Computed values

crystal; symmetry; case; experimental value; functional; volume [Å³ per atom]
MoSSe; P3m1; -; -; PET-OMAD-S+D3(BJ) (machine-learned potential); 17.4
NiCu2; Fm-3m; -; -; DFT (PBEsol); 13.0
beta-HGaO2; -; at p = 10 GPa; HGaO2 (Pnma) at ambient pressure: volume = 8.21 Å³/atom (303 K, diffraction); DFT (PBE); 7.7
ordered W0.5Mo0.5O3; P4/mmm; at p = 7.5 GPa; -; DFT (r2SCAN); 13.3
Na2Mg2CS; P4mm; biaxially strained by +1.5% in the (001) plane; -; SevenNet-l3i5 (machine-learned potential); 18.6
InVO4; Cmmm; -; InVO4 (Cmcm): volume = 13.53 Å³/atom (diffraction); MACE-MPA-0 (machine-learned potential); 11.7
BaSrZr2O6; Fm-3m; +1.6% biaxial strain in the (111) plane; -; rigid-ion Morse (force field); 14.8
AlSbO4; P3221; -; -; PBE+D3(BJ); 14.8
β-PdCu; -; -; volume = 13.34 Å³/atom (diffraction); rVV10; 14.0
Ni2AgSn; Fm-3m; [111] axis strained uniaxially by -3%; -; DFT (PBEsol); 13.9
ordered Ta0.25Nb0.75N; P-6m2; -; -; PET-OMAD-S (machine-learned potential); 10.7
TiMoSi2; Pmc21; -; -; DFT (PBE); 14.5